We ran AM05 on a neutral Sn vacancy in Ba3ZrSn2O9 (space group P-3m1) (45-atom cell) and found that its calculated width of the largest electronic gap close to E<sub>F</sub> is 3.238 eV and its calculated E<sub>LUMO</sub> − E<sub>HOMO</sub> is 0.000 eV. We ran PBE0 on a sheet of Pt3S2Se4 (space group C2/m) (2 layers) and found that its calculated smallest direct gap is 1.639 eV. We ran revPBE on the ordered TaAs<sub>0.5</sub>P<sub>0.5</sub> (11-20) surface (space group P-6m2) (t<sub>film</sub> = 5.0 Å) (remark: doubtful: it includes the strain energy of another functional's geometry) and found that its E<sub>surf</sub> is 1.92 J/m^2. We ran DFT (r2SCAN) on a neutral Li vacancy defect (Vac<sub>Li</sub>) in ferroelectric LiNbO<sub>3</sub> (cell size N<sub>atoms</sub> = 40) and found that its net spin magnetisation per cell is 1 μB and its largest single-site spin moment (m<sub>max</sub>) is 0.109 μB. We ran DFT (PBE) on the barium silicide BaSi<sub>6</sub> (space group Cmcm) and found that its calculated bandgap is 0.00 eV. We ran revPBE+D3(BJ) on the beta-cristobalite SiO<sub>2</sub> (110) surface (space group I-42d) (t<sub>film</sub> = 8.9 Å) and found that its E<sub>vac</sub> − E<sub>CBM</sub> is 4.29 eV. Experiment gives SiO2 (amorphous) an electron affinity of 0.9 eV (300 K, approximate). We ran DFT (r2SCAN) on Cd replacing Al (Cd<sub>Al</sub>) (site 1 of 4) in aluminum gallium nitride Al<sub>2</sub>GaN<sub>3</sub> (space group P3m1) (1 in every 16 substituted) and found that its calculated width of the largest electronic gap close to E<sub>F</sub> is 2.703 eV and its calculated E<sub>LUMO</sub> − E<sub>HOMO</sub> is 0.000 eV. In the lab, Al2GaN3 (alloy, P63mc) shows a band gap of 4.87 eV (film, optical transmittance and reflectance). We ran rev-vdW-DF2 on a 2D sheet of manganese iron telluride MnFeTe<sub>2</sub> (space group P-4m2) (1 ML) and found that its average distance from each atom to its closest neighbor is 2.567 Å, its out-of-plane distance between the outermost atoms is 3.663 Å and its length of lattice vector a is 3.619 Å. We ran DFT (PBE) on the (110) surface of zinc-blende FeN (space group F-43m) (9.0 Å film) and found that its average distance from each atom to its closest neighbor is 1.796 Å, its film thickness t from the outermost nuclear positions is 7.601 Å and its separation of the closest pair of atoms is 1.752 Å. When a 2D sheet of ordered Sn<sub>0.75</sub>Ge<sub>0.25</sub>C is calculated with PBE+D3(BJ), the mean in-plane stiffness (2D Young's modulus) is 107.5 N/m. When a neutral Na vacancy defect (Vac<sub>Na</sub>) in ilmenite NaSbO<sub>3</sub> (space group R-3) (vs. pure elements, 40 atoms/cell) is calculated with PET-OMat-S+D3(BJ) (machine-learned potential), the formation enthalpy is 4.67 eV. When the Al<sub>2</sub>GaP<sub>2</sub>As (11-20) surface (space group P3m1) (t<sub>film</sub> = 5.9 Å) is calculated with DFT (r2SCAN), the E<sub>vac</sub> − E<sub>CBM</sub> is 5.01 eV.